DFT results

1. TaHfSe₄ (P2/m, monoclinic): r2SCAN density of states within about 0.2 eV of the Fermi level 0.331 states/eV per atom
2. AgHf₂ (I4/mmm, tetragonal): PBEsol density of states within about 0.2 eV of the Fermi level 0.414 states/eV per atom, mean Fermi velocity 4.620 10⁵ m/s
3. ZrSrO₃ (P6₃/mmc, hexagonal): RPBE hole mass (harmonic mean over directions) 1.624 m_e
4. ordered Mo₀.₅W₀.₅B₄ (C2/m, monoclinic), [001] axis strained uniaxially by +2.4%: PET-MAD-S 1.6 (machine-learned potential) volume 8.6 Å³/atom
5. LaLuScAlO6 (R3): WC mean electron mass 0.65 m_e
6. Ag2Cu3NiSn2 (Pm): PET-OMat-S (machine-learned potential) volume 15.8 Å³/atom
7. wurtzite-derived ZnSiN₂: PBEsol mean electron mass 0.33 m_e
8. beta-InSe (P6₃/mmc, hexagonal): B3LYP calculated smallest direct gap 1.437 eV; vs measured: band gap 1.27 eV (300 K, optical absorption)
9. Ga₃P₂As (Cm, monoclinic), chemically ordered, Cm: PBE energy relative to the Imm2 order 1.850 meV/atom
10. TaS2, sheet: PBE density of states within about 0.2 eV of the Fermi level 0.513 states/eV per atom
11. ordered ZnTe₀.₅Se₀.₅ (P4̄m2, tetragonal): PBE lattice constant a 4.220 Å, lattice constant c 5.945 Å, density 5.292 g/cm³, mean distance to the nearest neighbour 2.552 Å, shortest distance from Se to its first shell of neighbours 2.522 Å, longest distance from Se to its first shell of neighbours 2.522 Å
12. CuYOS (Pmm2, orthorhombic), at 5 gigapascals: PBE calculated band gap 0.00 eV
13. TiLi₄O₄ (Cmcm, orthorhombic), [001] axis strained uniaxially by +0.5%: LDA (remark: doubtful) hole mass (harmonic mean over directions) 1.984 m_e
14. GeInSbTe4, sheet: r2SCAN density of states at the Fermi level 0.279 states/eV per atom
15. HfSnO₂S (P4/mmm, tetragonal), at 2 gigapascals: PBEsol hole mass (harmonic mean over directions) 0.107 m_e
16. In₄P₂NSb (Cm, monoclinic): PET-MAD-S 1.6 (machine-learned potential) volume 24.6 Å³/atom
17. tetragonal TiBaO₃ (P4mm, tetragonal), +0.5% (001) biaxial strain: PBEsol volume 12.9 Å³/atom; vs measured: unstrained TiBaO3 (P4mm): volume 12.86 Å³/atom (diffraction)
18. MnSe (P6₃/mmc, hexagonal), at 4 gigapascals: PET-OMat-S (machine-learned potential) (remark: not the ground state) lowest optical phonon at the zone centre (negative if imaginary) 149.0 cm⁻¹
19. ordered Ge₀.₂₅Si₀.₇₅ (P4̄m2, tetragonal), -4.5% biaxial strain in (001), no Poisson relaxation: Tersoff (force field) lowest optical phonon at the zone centre (negative if imaginary) 209.6 cm⁻¹
20. K2NiF4-type Ca₂SiO₄: SevenNet-0 (machine-learned potential) volume 10.8 Å³/atom; vs measured: Ca2SiO4 (P21/c): volume 12.36 Å³/atom (diffraction)
21. ordered Zr₀.₂Ti₀.₈N (I4/m, tetragonal), [100] axis strained uniaxially by +1.2%: GFN1-xTB (tight binding) energy relative to the unstrained cell 1.358 meV/atom, uniaxial stress, positive in tension 3.448 GPa
22. Al₂LaYO₆ (P3̄m1, trigonal), fixed YLuAl₂O₆ cell: LDA calculated smallest direct gap 4.208 eV
23. ordered InTe₀.₅Se₀.₂₅S₀.₂₅ (P3m1, trigonal), shear strain of +4.5% between the [0001] and [11̄00] directions: PET-MAD-S 1.6+D3(BJ) (machine-learned potential) energy relative to the unstrained cell 1.626 meV/atom, shear stress 0.331 GPa
24. TiCaO₃ (Amm2, orthorhombic): HSE06+D3(BJ)-ATM calculated band gap 3.79 eV; vs measured: TiCaO3 (orthorhombic, Pnma): band gap 3.6 eV